{"compound": "NiAs-type baria", "system": "-3% biaxial strain in the (10-10) plane", "experiment": "unstrained BaO (NaCl type, Fm-3m): smallest direct gap = 3.98 eV (single crystal, 2 K, direct gap at X point)", "method": "HSE", "theoretical min. direct gap [eV]": 3.764, "E(ε) − E(0) [meV/atom]": 16.86, "mean biaxial stress (tension positive) [GPa]": -4.388}
{"compound": "Al3Pt2U", "space_group": "#191", "method": "PBEsol+SOC", "remark": "not the ground state", "net spin moment [μB/atom]": 0.21}
{"compound": "TaTi5SiC3", "space_group": "#156", "method": "DFT-LDA", "E_form [eV per atom]": -0.57}
{"compound": "Mg2Pb2SSe3", "space_group": "#99", "system": "+3% biaxial strain in the (110) plane", "method": "DFT-LDA", "theoretical min. direct gap [eV]": 0.862}
{"compound": "Ga5Al2N7", "space_group": "Imm2", "system": "Imm2 order with 43% unlike pairs", "method": "GGA-PBEsol", "theoretical min. direct gap [eV]": 2.204}
{"compound": "FeTa6P2", "space_group": "#189", "method": "r²SCAN", "average volume per atom [Å3/atom]": 15.6}
{"compound": "WZ indium monophosphide", "experiment": "InP (P63mc): hole mass = 0.25 m_e (nanostructure, in the basal plane, magneto-photoluminescence up to 29 T)", "method": "r²SCAN", "hole effective mass m_h* harmonically averaged over directions [m_e]": 0.208}
{"compound": "MoZrS2Te2", "space_group": "#156", "method": "v2-sregTM", "D(E) averaged from about 0.2 eV below to about 0.2 eV above E_F [states/eV per atom]": 0.374}
{"compound": "Pb2SnS3", "space_group": "Amm2", "system": "-1.5% uniaxial strain along [001]", "method": "rev-vdW-DF2", "electron band mass [m_e]": 0.21}
{"compound": "NbAg3S3Se", "space_group": "#160", "method": "PET-OMat-S (machine-learned potential)", "K_0 [GPa]": 24}
{"compound": "Al2In4NAs5", "space_group": "#156", "method": "r²SCAN", "average volume per atom [Å3/atom]": 24.2}
{"compound": "CdAt2", "space_group": "#166", "method": "rVV10", "remark": "without LO-TO splitting", "highest optical phonon frequency at Γ [cm-1]": 125}
{"compound": "Zr2Fe3Co", "space_group": "P63/mmc", "method": "GGA-PBEsol", "net spin moment [μB/atom]": 0.77}
{"compound": "MnNi2As", "space_group": "P4/mmm", "system": "-1.6% biaxial strain in the (001) plane", "method": "PET-OMat-S (machine-learned potential)", "average volume per atom [Å3/atom]": 11.9}
{"compound": "TiInTlKCl6", "space_group": "#146", "system": "+2% biaxial strain in the (11-20) plane", "method": "GGA-PBEsol", "average volume per atom [Å3/atom]": 29.1}
{"compound": "SnZn2Ag4SiO8", "space_group": "#1", "system": "-2.4% biaxial strain in the (100) plane", "method": "GGA-PBEsol", "average volume per atom [Å3/atom]": 13.4}
{"compound": "NbScCa2O6", "space_group": "#225", "method": "SevenNet-l3i5 (machine-learned potential)", "average volume per atom [Å3/atom]": 13.3}
{"compound": "Sn2ZrS3Se3", "space_group": "#146", "method": "r²SCAN+rVV10", "theoretical min. direct gap [eV]": 1.076}
{"compound": "CuCa3N2O", "space_group": "#123", "system": "+3% uniaxial strain along [001], other dimensions held", "method": "r²SCAN", "D(E) averaged from about 0.2 eV below to about 0.2 eV above E_F [states/eV per atom]": 0.551, "E(ε) − E(0) [meV/atom]": 9.152, "uniaxial stress (+ tensile, − compressive) [GPa]": 6.190}
{"compound": "rutile vanadium(IV) oxide", "space_group": "#136", "system": "-0.75% uniaxial strain along [110]", "method": "GGA-PBEsol", "D(E) averaged from about 0.2 eV below to about 0.2 eV above E_F [states/eV per atom]": 0.498, "spin polarization P close to the Fermi level [%]": 85.05, "maximum site-projected spin moment [μ_B]": 0.808, "E(ε) − E(0) [meV/atom]": 0.844, "uniaxial stress (+ tensile, − compressive) [GPa]": -3.648}
{"compound": "InCr2VB4", "space_group": "#47", "method": "HSE", "K_0 [GPa]": 231}
{"compound": "C6H14F2N2O10Sn2", "space_group": "#2", "system": "at 1 GPa", "method": "TASK", "remark": "doubtful", "hole effective mass m_h* harmonically averaged over directions [m_e]": 2.557}
{"compound": "Ag2SnSSe2", "space_group": "Cmc21", "system": "+1.12% shear strain between [010] and [100]", "method": "HSE", "theoretical energy band gap [eV]": 0.92}
{"compound": "CaV2Se4", "space_group": "Pnma", "method": "r²SCAN", "E_form [eV per atom]": -1.31}
{"compound": "ZnIrMg2O6", "space_group": "#146", "system": "+1.5% shear strain between [11-20] and [0001]", "method": "r²SCAN", "⟨d_NN⟩ [Å]": 1.963, "shortest center-to-vertex distance in the Ir coordination polyhedron [Å]": 1.929, "maximum first-shell Ir–neighbour separation r_max [Å]": 1.971}
{"compound": "C10H12O8", "space_group": "P-1", "method": "HSE06+BSE", "E_b (lowest direct exciton) [eV]": 2.636, "optical gap (lowest bright exciton) [eV]": 2.881}
{"compound": "FePbGe", "space_group": "Ima2", "method": "r²SCAN", "D(E) averaged from about 0.4 eV below to about 0.4 eV above E_F [states/eV per atom]": 0.625, "spin polarization P close to the Fermi level [%]": -34.53, "maximum site-projected spin moment [μ_B]": 2.812}
{"compound": "BiAlS", "space_group": "#62", "method": "mBEEF", "D(E) averaged from about 0.4 eV below to about 0.4 eV above E_F [states/eV per atom]": 0.207}
{"compound": "Ag5ScAs", "space_group": "#123", "system": "+1% biaxial strain in the (001) plane", "method": "r²SCAN+SOC", "average volume per atom [Å3/atom]": 19.4}
{"compound": "VHfS2Se2", "space_group": "#164", "method": "rVV10", "remark": "doubtful", "magnetocrystalline anisotropy energy (positive for an easy axis) [meV/atom]": -0.071}
{"compound": "PdV5", "space_group": "#12", "method": "WC", "remark": "doubtful: it includes the strain energy of another functional's geometry", "E_form [eV per atom]": -0.13}
{"compound": "Zn5CdMgO7", "space_group": "#160", "system": "at 10 GPa", "method": "BLYP", "theoretical min. direct gap [eV]": 0.711}